Calculated properties

Task: estimate the r2SCAN+rVV10 result for antifluorite Mg<sub>2</sub>Sn (space group Fm-3m).
Answer: polycrystalline P-wave velocity 5.123 km s⁻¹, polycrystalline transverse sound velocity 3.138 km s⁻¹ and elastic Debye temperature θ<sub>D</sub> 349.7 K
Experiment gives it a Debye temperature of 240 K.

Task: estimate the PW91 result for GeSi<sub>2</sub>O<sub>6</sub> (space group C222) ((001) in-plane biaxial strain of +3%).
Answer: effective mass of electrons 0.54 m0

Q: What does DFT-LDA give for a sheet of ZrCl (-0.8% biaxial strain in its plane) (remark: without LO-TO splitting)?
A: The top zone-centre optical mode is 314 1/cm.

Q: What does DFT (PBE) give for Hf<sub>2</sub>ZrC<sub>3</sub> (space group Cmmm)?
A: The formation enthalpy is -0.98 eV per atom.

Task: estimate the GW (G₀W₀@PBE) result for ScIn3N4 (space group P3m1).
Answer: calculated electronic band gap 1.03 eV

Q: What does mBJ give for Hf<sub>2</sub>ZrSiO<sub>8</sub> (space group Amm2) (keeping the Hf<sub>2</sub>ZrTiO<sub>8</sub> lattice)?
A: The calculated electronic band gap is 4.31 eV.

Q: What does PET-OMat-S (machine-learned potential) give for TaVRu2 (space group P4/mmm)?
A: The mean atomic volume is 14.8 Å³/atom.

Q: What does PBE0 give for anatase TiO<sub>2</sub> (space group I4<sub>1</sub>/amd) ((001) in-plane biaxial strain of +2.4%)?
A: The calculated electronic band gap is 4.12 eV.
When unstrained TiO2 (I41/amd) is measured, the band gap is 3.4 eV.

Task: estimate the DFT (PBEsol) result for Sr<sub>2</sub>TiRuO<sub>6</sub> (space group I4/m) ((001) in-plane biaxial strain of +0.8%).
Answer: E(ε) − E(0) 1.614 meV/atom

Task: estimate the r2SCAN meta-GGA result for Ta<sub>2</sub>NbCN<sub>2</sub> (space group Pm) ((100) in-plane biaxial strain of +3%).
Answer: N(E) within ~0.2 eV of E<sub>F</sub> 0.241 states/eV per atom

Task: estimate the PET-OMat-S (machine-learned potential) result for rhombohedral AlBi2O6Ti (space group R3, #146).
Answer: bulk modulus B<sub>0</sub> 109 GPa

Q: What does DFT (PBEsol) give for ZrTiVN (space group P-6m2) (-3% biaxial (0001) strain at constant perpendicular cell length)?
A: The N(E) within ~0.2 eV of E<sub>F</sub> is 1.012 states/eV per atom, the E(ε) − E(0) is 34.89 meV/atom and the mean biaxial stress (tension positive) is -14.14 GPa.

Task: estimate the GFN1-xTB (tight binding) result for ordered In<sub>0.5</sub>Ga<sub>0.5</sub>N (space group P3m1) (+2% biaxial (10-10) strain at constant perpendicular cell length) (remark: without LO-TO splitting).
Answer: top zone-centre optical mode 436 1/cm

Task: estimate the DFT (PBE) result for diamond cubic Sn.
Answer: bulk modulus B<sub>0</sub> 37 GPa
Measurements on it find a bulk modulus of 42.6 GPa (α (diamond cubic)).

Task: estimate the rVV10 result for InAuS (space group Pma2).
Answer: mean atomic volume 27.6 Å³/atom

Task: estimate the DFT-LDA result for LaPd2P2 (space group I4/mmm).
Answer: N(E) within ~0.2 eV of E<sub>F</sub> 0.315 states/eV per atom

Q: What does DFT-LDA give for AgCuCl<sub>2</sub> (space group P3m1)?
A: The mean atomic volume is 20.1 Å³/atom.

Q: What does DFT (PBEsol) give for a sheet of BiSbS<sub>3</sub> (remark: doubtful)?
A: The valence band maximum below the vacuum level is 6.13 eV.

Q: What does DFT (PBE) give for CdZnW<sub>2</sub>O<sub>8</sub> (space group P2)?
A: The formation enthalpy is -1.89 eV per atom.

Task: estimate the DFT-LDA result for InSbTe<sub>3</sub> (space group R3m) (remark: doubtful).
Answer: N(E) within ~0.2 eV of E<sub>F</sub> 0.176 states/eV per atom

Q: What does DFT (PBEsol) give for Cs<sub>2</sub>S<sub>3</sub> (space group Cmc2<sub>1</sub>)?
A: The m<sub>h</sub>* (harmonic average over directions) is 3.075 m0.

Q: What does DFT (PBE) give for NaLiTaNbO6 (space group R3) (+3% biaxial strain in the (11-20) plane, other dimensions held)?
A: The calculated E<sub>g</sub> (direct) is 3.102 eV.

Task: estimate the r2SCAN meta-GGA result for GeAl (space group Cmmm).
Answer: N(E) within ~0.2 eV of E<sub>F</sub> 0.412 states/eV per atom and mean Fermi velocity ⟨v<sub>F</sub>⟩ 14.61 10⁵ m/s

Q: What does MACE-MPA-0 (machine-learned potential) give for CuCdZn<sub>2</sub>O<sub>4</sub> (space group Pm)?
A: The formation enthalpy is -1.14 eV per atom.

Task: estimate the DFT (PBEsol) result for Rb<sub>2</sub>TaNbO<sub>6</sub> (space group Pm).
Answer: effective mass of electrons 0.53 m0

Task: estimate the DFT (PBE) result for ZrPt3Se5Te3 (space group P3m1) (remark: doubtful: it includes the strain energy of another functional's geometry).
Answer: formation enthalpy -0.56 eV per atom

Task: estimate the SevenNet-l3i5 (machine-learned potential) result for CsKSn<sub>2</sub>Cl<sub>6</sub> (space group P4/mmm).
Answer: bulk modulus B<sub>0</sub> 22 GPa

Q: What does revTPSS give for ScBiFe2O6 (space group R3)?
A: The largest on-site spin moment is 3.802 μ_B.

Q: What does DFT (PBE) give for Zr<sub>2</sub>TiN<sub>3</sub> (space group P2/m)?
A: The average distance from the Zr site to its 6 nearest neighbors is 2.263 Å.

Task: estimate the DFT (PBEsol) result for CaCu<sub>2</sub>Si<sub>2</sub> (space group I4/mmm).
Answer: unit-cell edge length a 4.014 Å, unit-cell edge length c 9.799 Å, mass density 4.697 g/cc and ⟨d<sub>NN</sub>⟩ 2.510 Å
In experiments on it, a = 4.04, c = 10 Å (ThCr2Si2 type).

Task: estimate the rev-vdW-DF2 result for CuCrO<sub>2</sub> (space group C2/m).
Answer: magnetization M 0.00 μ_B/atom

Task: estimate the DFT (PBE) result for Hf<sub>4</sub>CN<sub>3</sub> (space group Pmmm).
Answer: d<sub>max</sub> from Hf to its first coordination shell 2.307 Å